{"formula": "ordered Hg₀.₅Zn₀.₅O", "sg": "Cmmm", "xc": "r2SCAN", "atomic volume [Å^3/atom]": 15.3}
{"formula": "CaBi2Pb", "sg": "P4/mmm", "xc": "TPSS", "atomic volume [Å^3/atom]": 30.6}
{"formula": "CuIn₂", "sg": "Fm3̄m", "xc": "PBE", "atomic volume [Å^3/atom]": 21.9}
{"formula": "cubic perovskite SnSrO₃", "case": "at 2.5 GPa", "xc": "PBEsol", "atomic volume [Å^3/atom]": 13.1, "experiment": "SnSrO3 (Pnma) at ambient pressure: volume 13.07 Å³/atom (diffraction)"}
{"formula": "YSc5GaN7", "sg": "Cm", "case": "+2.4% biaxial strain in the (001) plane", "xc": "PET-OMAD-S+D3(BJ) (machine-learned potential)", "atomic volume [Å^3/atom]": 11.5}
{"formula": "AlBi₂Pd₃I₂", "sg": "I4̄m2", "xc": "PBE+D3(BJ)", "atomic volume [Å^3/atom]": 24.5}
{"formula": "Al₂GaSb₃", "sg": "I4̄m2", "xc": "r2SCAN", "atomic volume [Å^3/atom]": 29.3}
{"formula": "PdPtSi", "sg": "Pm", "case": "+2.25% isotropic strain within the (001) plane", "xc": "PBEsol", "atomic volume [Å^3/atom]": 14.3}
{"formula": "Pt₂SnSb₂Te₆", "sg": "R3m", "xc": "rev-vdW-DF2", "atomic volume [Å^3/atom]": 27.6}
{"formula": "NiPS₃", "sg": "C2/m", "xc": "r2SCAN+rVV10", "atomic volume [Å^3/atom]": 18.4}
{"formula": "VTi₃HfN₅", "sg": "Cm", "xc": "GFN1-xTB (tight binding)", "atomic volume [Å^3/atom]": 8.8}
{"formula": "ordered Zr₀.₇₅Ti₀.₂₅N", "sg": "P4/mmm", "xc": "PBE", "atomic volume [Å^3/atom]": 11.6}
{"formula": "AlGa₃In₂P₆", "sg": "Cm", "case": "+0.8% isotropic strain within the (100) plane", "xc": "PET-MAD-S 1.6 (machine-learned potential)", "atomic volume [Å^3/atom]": 22.3}
{"formula": "InP", "xc": "GFN1-xTB (tight binding)", "atomic volume [Å^3/atom]": 26.7, "experiment": "volume 25.41 Å³/atom (diffraction)"}
{"formula": "L12 Pb₃La", "sg": "Pm3̄m", "xc": "PBE", "atomic volume [Å^3/atom]": 30.8, "experiment": "volume 30.16 Å³/atom (diffraction)"}
{"formula": "ordered Sn₀.₅Ge₀.₅", "sg": "P6₃mc", "case": "under uniaxial strain of -0.8% in the [112̄0] direction", "xc": "r2SCAN", "atomic volume [Å^3/atom]": 28.6}